First-principles data

At the PET-MAD-S 1.6 (machine-learned potential) level, Mo8W [#139] (+1.2% isotropic strain within the (100) plane) shows a strain energy of 4.844 meV per atom and an average in-plane stress (σxx + σyy)/2 (tensile > 0) of 4.126 GPa.
According to DFT-LDA, AuPd3Ca8 [#89] has a volume per atom of 25.4 Å^3/atom.
According to GGA-PBEsol, HgRa2SeO6 [#225] has a VRH Poisson's ratio of 0.404.
According to PET-OMat-S (machine-learned potential), IrTaSi2 [#26] has a lowest optical phonon frequency at Γ (imaginary shown as negative) of 64.12 cm^-1.
According to r²SCAN, SC16 GaAs [Pa-3] (+1% uniaxial strain along [001]) has a volume per atom of 21.2 Å^3/atom. In the lab, unstrained GaAs (F-43m) shows a volume of 22.59 Å³/atom (diffraction).
According to HSE, AgCu2I4 [P-42m] (-1.2% biaxial strain in the (001) plane) has a calculated VBM–CBM gap of 0.00 eV.
At the N12 level, InAl3SbAs3 [P3m1] (-1.5% biaxial strain in the (10-10) plane) shows a strain energy of 4.606 meV per atom and an average in-plane stress (σxx + σyy)/2 (tensile > 0) of -1.996 GPa.
According to PET-MAD-S 1.6 (machine-learned potential), AlB2-type zirconium boride has a lowest optical phonon frequency at Γ (imaginary shown as negative) of 421.6 cm^-1.
At the HSE level, CsCl-type ruthenium monoaluminide (+0.75% isotropic strain within the (110) plane) shows a calculated VBM–CBM gap of 0.00 eV. In the lab, unstrained RuAl (Pm-3m) shows a band gap of 0 eV (metallic, no gap).
At the GGA-PBEsol level, Cu2Mg2Ca3As4 [#164] shows a lowest optical phonon frequency at Γ (imaginary shown as negative) of 64.99 cm^-1.
At the WC level, Heusler Ru2VSi (2.5 GPa) (remark: not the ground state) shows a D(E) averaged from about 0.2 eV below to about 0.2 eV above EF of 0.801 states/eV per atom, a ⟨vF⟩ of 2.040 10⁵ m/s, a spin polarization near the Fermi level of 73.74 % and a maximum atom-resolved spin moment of 0.784 μ_B.
According to GGA-PBEsol, InMgTlI2Br4 [#5] (in the TlCdInI2Br4 lattice) has a lowest optical phonon frequency at Γ (imaginary shown as negative) of 25.21 cm^-1, an average ε∞ of 4.362 and a direction-averaged n(0) of 2.088.